Computed values

Crystal	Space group	System	Method	Remark	Result	expt.
rhombohedral As3 Cd2 K1 Mg2	R-3m, #166	(11-20) slab, 11.0 Å thick film	DFT (PBEsol)	-	conduction band minimum below the vacuum level 3.78 eV	-
monoclinic Ca2 Mn2 O8 V1	C2, #5	-	hybrid DFT (HSE06)	-	mean interatomic distance between vanadium and its 4 nearest neighbouring atoms 1.851 Å; mean interatomic distance between manganese and its 4 nearest neighbouring atoms 1.875 Å	-
hexagonal Co1 La6 Zn2	P-62m, #189	-	r²SCAN+SOC	-	density of states within about 0.4 eV of the Fermi energy 1.150 states/eV per atom	-
PdBiS	P213	neutral Pd-on-S antisite, 24-atom cell, from the pure elements	hybrid DFT (HSE06)	doubtful: it includes the strain energy of another functional's geometry	defect formation energy 1.05 eV	-
monoclinic Bi2 Cs3	C2/c, #15	-	DFT (r2SCAN)	-	a-axis lattice constant 10.15 Å; length of lattice vector b 10.54 Å; lattice parameter c 10.27 Å; ∠(a, c) of the conventional cell 105.3 degrees	a = 10.078, b = 10.321, c = 10.145 Å (on the paper's own axes)
rhombohedral Ca3 La2	R-3m, #166	La_Ca× (next to 12 Ca), calcium-rich, 35 atoms/cell	DFT (r2SCAN)	-	defect formation energy 0.36 eV	-
TaNi2P2	P-3m1	(10-11) surface, 13.8 Å film	TM	doubtful: it includes the strain energy of another functional's geometry	surface energy σ 1.31 J/m²	-
VRh2Pt	Ama2	-	MS1	doubtful: it includes the strain energy of another functional's geometry	ΔH_f -0.52 eV per atom	-
In3Al5N8	Cm	neutral In vacancy (site 3 of 3), 48-atom cell	hybrid DFT (HSE06)	doubtful	calculated largest energy gap near the Fermi level 1.081 eV	-
monoclinic Mn1 S6 V2	C2/m, #12	isolated sheet, layer number N = 1	r²SCAN+D3(BJ)	-	magnetization M 0.54 μB/atom	-
monoclinic Ag2 Br1 Cl3	Pm, #6	isolated sheet, layer count 3	r²SCAN+D3(BJ)	-	density of states within about 0.2 eV of the Fermi energy 0.832 states/eV per atom	-
hexagonal Co3 Zn1	P-6m2, #187	(11-20) slab, 6.3 Å thick film	hybrid DFT (HSE06)	-	calculated band-gap energy 0.00 eV	-